Computed values

We ran DFT (r2SCAN) on a (100) slab of AlPd₂La₂ (C2/c) and found that its E_vac − E_F is 2.5 eV.

We ran r²SCAN+rVV10 on MgOHF (Pnma) and found that its formation energy per atom is -2.7 eV atom⁻¹.

We ran DFT (r2SCAN) on a (0001) slab of ordered Sr₀.₇₅Ca₀.₂₅Si₂ (R32) and found that its E_surf is 0.8 J m⁻².

We ran DFT-PBEsol on chalcopyrite GaCuTe₂ (I-42d) (temperature: 300) and found that its phonon thermal conductivity κ_ph in the best heat-conducting direction at 300 K (Boltzmann transport, PBEsol functional) is 12.94 W/mK, its average κ_L at 300 K without isotope scattering (PBEsol, phonon BTE) is 13.18 W/mK, its PBEsol-BTE ratio of four-phonon to total scattering for heat-transporting modes at T = 300 K is 17.3 %, its MFP above which phonons contribute half of κ_L at 300 K from the Boltzmann transport equation with PBEsol is 190.4 nm, its a-axis lattice thermal conductivity at 300 K (BTE, PBEsol) is 12.89 W/mK and its lattice thermal conductivity along the b axis at 300 K from the Boltzmann transport equation with PBEsol is 12.89 W/mK. As measured, it has a thermal conductivity of 7.4 W/(m K) (300 K).

We ran DFT-PBEsol on a (101) slab of NiNdSiN (P4/nmm) (non-spin-polarized) and found that its E_surf is 1.8 J m⁻².

We ran Ziman's formula (on r²SCAN's electron-phonon coupling, with PBEsol's spin-orbit correction) on GaTi₅Sb₃ (P6₃/mcm) and found that its d ln ρ_e-ph/dT at T = 300 K (r2SCAN, SOC-corrected where applicable) is 0.375 % per K.

We ran hybrid DFT (HSE06) on PbAl4O7 (C2/c) and found that its calculated bandgap is 5.0 eV.

When Ca3AlN3 (P21/c) is calculated with DFT (r2SCAN), the K_0 is 103 GPa.